DFT results

[r²SCAN] AgCu2TiSe4 in I-42m: enthalpy of formation = -0.53 eV/atom
[AM05] Cs2Na2HfS4 in C222: CBM effective mass = 0.48 m₀
[SCAN+rVV10] CrNb3N4 in R-3m: computed energy band gap = 0.00 eV
[HISS] NiIrHf in Cmcm: V/N = 15.5 Å³ per atom
[r2SCAN+D3(BJ)] Si2H4O2SSe in Pc (remark: doubtful): CBM effective mass = 2.08 m₀
[TASK] Pt2Zr3Si4 in C2/m, -0.75% (010) biaxial strain: reflectivity at 589 nm = 51.02 %, refractive index n (λ = 589 nm) = 3.383, imaginary refractive index (589 nm) = 2.901, refractive index n (λ = 193 nm) = 2.012, imaginary refractive index (193 nm) = 2.157
[GGA-PBEsol] AlVCr in I4mm: enthalpy of formation = -0.18 eV/atom
[MGGAC] Al4GaBP6 in P3m1: computed smallest direct gap = 1.651 eV
[GGA-PBEsol] AuRhSe2 in P63/mmc: C44 = 11.82 GPa, ν_VRH = 0.382, polycrystalline longitudinal sound velocity = 3.825 km/s, transverse elastic wave velocity in the polycrystal = 1.671 km/s, Debye temperature ΘD from the average sound velocity = 201.5 K
[r²SCAN] Mo4TaTi in Cmmm: enthalpy of formation = -0.17 eV/atom
[r²SCAN] Hg2PbMgTe4 in I-42m: enthalpy of formation = -0.39 eV/atom
[HSE12s] AuGeSb in F-43m: computed energy band gap = 0.00 eV
[r²SCAN] Cr2MnGeS6 in R3, ordered R3 structure with 38% unlike-atom pairs: calculated density = 3.931 g/cm3, average nearest-neighbour interatomic distance = 2.396 Å, length of lattice vector a = 6.132 Å, cell length c = 33.00 Å
[GGA-PBEsol] Mg3S2Te in P-3m1, uniaxial strain ∥ [11-20]: -1% (remark: doubtful: the gap is so narrow that the bands may be crossed or inverted): computed smallest direct gap = 0.824 eV
[r²SCAN] rock-salt YP in Fm-3m: ν_VRH = 0.212, polycrystalline longitudinal sound velocity = 6.374 km/s, transverse elastic wave velocity in the polycrystal = 3.854 km/s, Debye temperature ΘD from the average sound velocity = 446.4 K
[MACE-MPA-0 (machine-learned potential)] ZnAsP in P3m1 (remark: without LO-TO splitting): highest phonon wavenumber at q = 0 (without LO–TO splitting) = 235 cm⁻¹
[HSE] In4CsI5 in R-3m: V/N = 46.4 Å³ per atom
[DD-r2SCANH] N (nitrogen) in Immm, pressurized to 3 GPa: computed energy band gap = 12.98 eV [expt.: N2 (Pa-3): optical gap 8.5 eV (film, 6 K, VUV absorption)]
[r²SCAN] Ga2AgCuS3Te in Cm: computed smallest direct gap = 0.516 eV
[DFT-LDA] PdNiInBi in P4mm: DOS within ~0.2 eV of EF = 0.446 states/eV per atom, mean magnitude of the group velocity on the Fermi surface = 5.351 10⁵ m/s
[GGA-PBEsol] Sn3Gd in P4/mmm, uniaxial strain ∥ [110]: -1%: mean lateral strain ε_lat = 0.338 %
[r2SCAN-L] Bi2Sc2Tl2S in I4/mmm (remark: doubtful: it includes the strain energy of another functional's geometry): enthalpy of formation = -0.74 eV/atom
[GGA-PBEsol] Ag2MgSiTe3S in P1 (remark: without LO-TO splitting): highest phonon wavenumber at q = 0 (without LO–TO splitting) = 443 cm⁻¹
[PBEsol+D3] CuF3 (copper(III) fluoride) in C2/m: net magnetic moment μ = 0.50 μB/atom